Task: estimate the LDA result for the (101) surface of tetragonal dicobalt boride (Co₂B) in I4/mcm, #140 (film 7.9 angstroms in thickness).
Answer: density of electronic states g(E) within roughly 0.2 eV on either side of the Fermi level 1.244 states/eV per atom, spin polarisation near the Fermi level -57.92 % and largest atomic spin magnetic moment 1.069 μ_B

Task: estimate the r2SCAN result for substitutional hafnium on the titanium site (HfTi) in orthorhombic TaTiC₂ in Pmmn, #59 (1 out of 8).
Answer: substitution energy 0.12 eV

Q: What does PBE give for the (100) surface of NbReSi4 in C2/m (4.0 Å film)?
A: The average nearest-neighbor distance is 2.557 angstrom, the vertical distance between the film's topmost and bottommost nuclei is 2.526 angstrom and the minimum interatomic distance is 2.525 angstrom.

Q: What does PBEsol+D3(BJ) give for a (110) film of AlSb (about 8 Å thick, with P for the outermost Sb)?
A: The work function φ is 5.03 eV.

Q: What does PBEsol give for the orthorhombic AlGaN₂ (100) surface in Pmn2₁, #31 (film 7.9 angstroms in thickness)?
A: The average nearest-neighbor distance is 1.857 angstrom, the vertical distance between the film's topmost and bottommost nuclei is 6.383 angstrom and the minimum interatomic distance is 1.790 angstrom.

Task: estimate the MACE-MPA-0 (machine-learned potential) result for Mg2ZnHgSeTe3 in Aem2.
Answer: mean atomic volume 32.2 Å³ per atom

Task: estimate the PBE result for P substituting for Te (next to 3 W) in WMoSe3Te in P3m1 (16.7% P).
Answer: theoretical max. energy gap near EF 0.207 eV and theoretical E_LUMO − E_HOMO 0.000 eV

Task: estimate the PBE result for P substituting for Ge in SnPbGe2 in P-4m2 (25% P).
Answer: density of electronic states g(E) within roughly 0.4 eV on either side of the Fermi level 0.293 states/eV per atom

Task: estimate the PBE result for the orthorhombic TaHfSi (010) surface in Amm2, #38 (film 3.5 angstroms in thickness).
Answer: specific surface energy 2.02 J m-2

Task: estimate the PBEsol result for the (112̄0) surface of hexagonal silicon carbide (SiC) in P6₃/mmc, #194 (film 5.7 angstroms in thickness).
Answer: average nearest-neighbor distance 1.868 angstrom, vertical distance between the film's topmost and bottommost nuclei 5.479 angstrom and minimum interatomic distance 1.868 angstrom

Task: estimate the PBEsol result for trigonal Al₃CuAg in P3m1, #156 (remark: without LO-TO splitting).
Answer: highest-frequency Γ mode without LO–TO splitting 336 cm⁻¹

Task: estimate the PET-OMat-S (machine-learned potential) result for the hexagonal Ti₂Zr (101̄0) surface in P6/mmm, #191 (film 16.1 angstroms in thickness).
Answer: specific surface energy 1.96 J m-2

Q: What does PET-OMat-S (machine-learned potential) give for a neutral carbon interstitial defect (Cᵢ) in hexagonal YMg in P6̄m2, #187 (24-atom supercell, Mg-rich conditions) (remark: doubtful: the cells may differ in a second way, such as a distortion that only some of them made, so their differences needn't come from the stated change)?
A: The formation enthalpy is -0.71 eV.

Task: estimate the LDA result for a neutral O vacancy (3-fold site) in H2FeSO5 in C2/c (36-atom cell, from the pure elements).
Answer: formation enthalpy 3.19 eV

Task: estimate the rev-vdW-DF2 result for a two-dimensional crystal of trigonal Si₃H in P3̄m1, #164 (2L).
Answer: ionization energy 4.83 eV

Q: What does r2SCAN give for substitutional carbon on the boron site (CB) in orthorhombic molybdenum tetraboride (MoB₄) in Immm, #71 (1 out of 20) (remark: doubtful: it includes the strain energy of another functional's geometry)?
A: The substitution energy is 1.92 eV.

Task: estimate the LDA result for hcp scandium in P6₃/mmc, #194.
Answer: mean atomic volume 22.5 Å³ per atom
Experiment gives Sc (P63/mmc) a volume of 24.81 Å³/atom (diffraction).

Q: What does PBE give for a neutral silicon-on-germanium antisite (SiGe) (site 4 of 5) in orthorhombic SiGe in Imm2, #44 (50-atom simulation cell)?
A: The theoretical max. energy gap near EF is 0.383 eV and the theoretical E_LUMO − E_HOMO is 0.383 eV.
Experimentally, Si0.5Ge0.5 (alloy, amorphous) has an optical gap of 1.43 eV (film, hydrogenated a-Si,Ge:H, about 50 at.% Ge, magnetron sputtered, Tauc plot).

Task: estimate the PBEsol result for monoclinic Zr₂HfSi₃N₈ in Pm, #6 (remark: doubtful).
Answer: harmonic mean of the directional hole effective masses 1.708 mₑ

Q: What does PBEsol give for the hexagonal CuCo (112̄0) surface in P6̄m2, #187 (film 4.9 angstroms in thickness)?
A: The average nearest-neighbor distance is 2.357 angstrom, the vertical distance between the film's topmost and bottommost nuclei is 3.661 angstrom and the minimum interatomic distance is 2.308 angstrom.

Task: estimate the PBEsol result for trigonal K₉Te₃HF₂ in P3̄m1, #164.
Answer: electron effective mass m* 0.39 mₑ

Task: estimate the PBE result for cubic Mg₄Se₃S in Pm3̄m, #221.
Answer: theoretical Eg 1.88 eV

Q: What does SevenNet-0 (machine-learned potential) give for the (11-20) surface of Cd5SeTe4 in R3m (4.6 Å film)?
A: The specific surface energy is 0.13 J m-2.

Task: estimate the MACE-MPA-0 (machine-learned potential) result for cubic PrCd₂Mg in Fm3̄m, #225.
Answer: VRH shear modulus G 23.18 GPa, isotropic Young's modulus in the Voigt–Reuss–Hill (VRH) scheme 59.60 GPa, elastic tensor component C11 69.31 GPa, elastic tensor component C12 34.84 GPa, elastic tensor component C44 28.27 GPa and formation energy referenced to the Fm3̄m phases of Mg₃Pr and Cd₃Pr -85.20 meV per atom